First-principles data

orthorhombic Hf₃B₄ (space group Immm), pressure: 10 GPa | HSE06 | V/N 11.1 Å³/atom
monoclinic La₄Y₂Ge₃Se₃ (space group C2/m) | HSE06 | V/N 28.3 Å³/atom
tetragonal NiIr₂Ge₂ (space group P4/mbm), pressure: 5 GPa | PET-OMat-S (machine-learned potential) | V/N 14.4 Å³/atom
tetragonal Al₄Bi₃Sb (space group I4mm) | PBEsol | V/N 27.5 Å³/atom
Gd2S3-type Sc₂O₃ | rigid-ion Morse (force field) | V/N 11.2 Å³/atom [lab value: Sc2O3 (Ia-3): volume = 11.89 Å³/atom (296 K, diffraction)]
trigonal GeAs₄S₇ (space group P3̄m1) | LDA | V/N 19.0 Å³/atom
HfZr2VN4 (space group Cm) | MACE-MPA-0 (machine-learned potential) | V/N 11.3 Å³/atom
tetragonal TiW₂Mn (space group P4/nmm), +2.4% (001) biaxial strain | r2SCAN | V/N 15.0 Å³/atom
tetragonal In₄GaN₅ (space group I4̄), +2.4% (001) biaxial strain | SOGGA11 | V/N 14.9 Å³/atom
monoclinic Ti₆C₃S₂ (space group C2/m), +1% (100) biaxial strain | MACE-MPA-0 (machine-learned potential) | V/N 13.3 Å³/atom
trigonal SrScAg₂Ga₂ (space group P3̄m1) | HSE06 | V/N 22.5 Å³/atom
Cu4Al5 (space group P-1) | PBEsol | V/N 13.5 Å³/atom
triclinic Mg₃ZnHg₂S₄Se₂ (space group P1) | r2SCAN | V/N 24.2 Å³/atom
PdCu2Li2 (space group R-3m) | PBEsol | V/N 12.1 Å³/atom
trigonal LiCaLuF₆ (space group P3), uniaxial strain ε = -0.8% along [11̄00] | PBEsol | V/N 11.1 Å³/atom
orthorhombic Fe₆Pt₅Ni (space group Immm), +2% (100) biaxial strain | PBEsol | V/N 13.2 Å³/atom
orthorhombic SnO (space group Pmn2₁), -1.5% (100) biaxial strain | CHGNet 0.3.0+D3(BJ) (machine-learned potential) | V/N 18.3 Å³/atom [lab value: unstrained SnO (P4/nmm): volume = 17.48 Å³/atom (diffraction)]
triclinic Ca₂MgTl₄Al₂ (space group P1̄), P1̄ ordering, 33% unlike pairs | PET-OMAD-S (machine-learned potential) | V/N 24.6 Å³/atom
rhombohedral CO₂ (space group R3̄c), pressure: 1 GPa | r2SCAN+D3(BJ) | V/N 12.8 Å³/atom [lab value: CO2 (Pa-3) at ambient pressure: volume = 14.82 Å³/atom (150 K, diffraction)]
Bi4Te4SeS (space group P2/m), -1.5% uniaxial strain along [010] | GFN1-xTB (tight binding) (remark: doubtful: it relaxed to a cell whose proportions differ from the given one's by over 8%) | V/N 27.7 Å³/atom
tetragonal Nb₅MoSn₂ (space group P4̄m2), -2% (001) biaxial strain | SOGGA11 | V/N 18.0 Å³/atom
monoclinic Ba₂Sr₄N₃H₃ (space group C2/m), +1% (010) biaxial strain | PET-MAD-S 1.6 (machine-learned potential) | V/N 21.1 Å³/atom
Pt3Se2 (space group R32) | r2SCAN | V/N 18.8 Å³/atom
SrAu2Ga2 (space group P4/nmm), at 1 GPa | r2SCAN | V/N 21.1 Å³/atom